1. orthorhombic Co6CuAg2Al6 (Fmmm, orthorhombic): DFT-PBEsol calculated band gap 0.00 eV
2. In2Al2AsSb3 (P1), (010) surface, 11.0 Å film: PET-OMAD-S+D3(BJ) (machine-learned potential) surface energy σ 0.74 J/m2
3. beta-BaV2P4O14, tin substituting for vanadium, 1 out of 4: BLYP (remark: doubtful: it includes the strain energy of another functional's geometry) energy of substitution 4.27 eV
4. CuPt-ordered In2PAs (R3m), Mg substituting for In (next to 3 As and 1 P), 1 in 14: DFT-r2SCAN energy of substitution 0.22 eV
5. Sr2Pt4Zn3In (P-4m2), neutral In-on-Sr antisite, 30-atom cell, from the pure elements: DFT-PBEsol defect formation enthalpy ΔHf 2.11 eV
6. rhombohedral TiTaCN(11-20) slab (R3m, rhombohedral), film thickness 6.1 Å: DFT-PBEsol vacuum work function 3.89 eV
7. Sr2GeSe4 (Ama2), As substituting for Se (3-fold site), 1 in 16: DFT-PBEsol calculated E_LUMO − E_HOMO 0.246 eV
8. orthorhombic Sr2CaV2O7 (Amm2, orthorhombic): PET-OMAD-S (machine-learned potential) Hill shear modulus 82.22 GPa, modulus of elasticity (Hill average) 210.7 GPa, max. Γ phonon freq. (computed cell) 770.9 cm⁻¹, νH 0.281, polycrystalline longitudinal sound velocity 7.323 km/s, transverse acoustic velocity vT in polycrystalline form 4.039 km/s
9. elpasolite K2NaCrF6(110) slab, film thickness 5.8 Å: HISS (remark: doubtful: it includes the strain energy of another functional's geometry) surface energy σ 0.47 J/m2
10. rhombohedral TiSnPtS6 (R3, rhombohedral), 2D sheet, 4 ML: rVV10 (remark: doubtful) IP 6.14 eV
11. rhombohedral ordered In0.6Ga0.4As0.4Sb0.6(11-20) slab (R3m, rhombohedral), film thickness 4.4 Å: HISS IP 5.54 eV
12. orthorhombic Ti3Se(010) slab (Cmcm, orthorhombic), film thickness 14.1 Å: DFT-r2SCAN surface energy σ 2.12 J/m2
13. trigonal titanium disilicide (P3212, trigonal), molybdenum substituting for silicon, 1 out of 18: DFT-PBEsol mean density of states in a window of roughly ±0.4 eV centred on EF 0.482 states/eV per atom
14. monoclinic PtPdNi3 (C2/m, monoclinic): optB86b-vdW mean density of states in a window of roughly ±0.4 eV centred on EF 1.505 states/eV per atom, electron spin polarization in an energy window around EF -51.95 %, maximum local spin moment 0.771 μB
15. orthorhombic ordered Mg0.5Zn0.5Se(100) slab (Pmn21, orthorhombic), film thickness 8.2 Å: HSEsol CBM depth below vacuum 3.39 eV
16. tetragonal CuZr2Sb3 (P-4m2, tetragonal): DFT-r2SCAN a-axis lattice constant 3.928 Å, cell parameter along the c axis 8.631 Å; vs experiment: a = 3.94, c = 8.697 Å (diffraction)